Simulation summary

- Nb3CN2 in C2/m, uniaxially strained by +3.6% along [001]: PET-MAD-S 1.6 (machine-learned potential) volume 11 Å³ per atom
- rock-salt lithium chloride, ε_biax = +2% in the (110) plane: r2SCAN meta-GGA volume 17 Å³ per atom; vs expt.: unstrained LiCl (Fm-3m): volume = 17.00 Å³/atom (diffraction)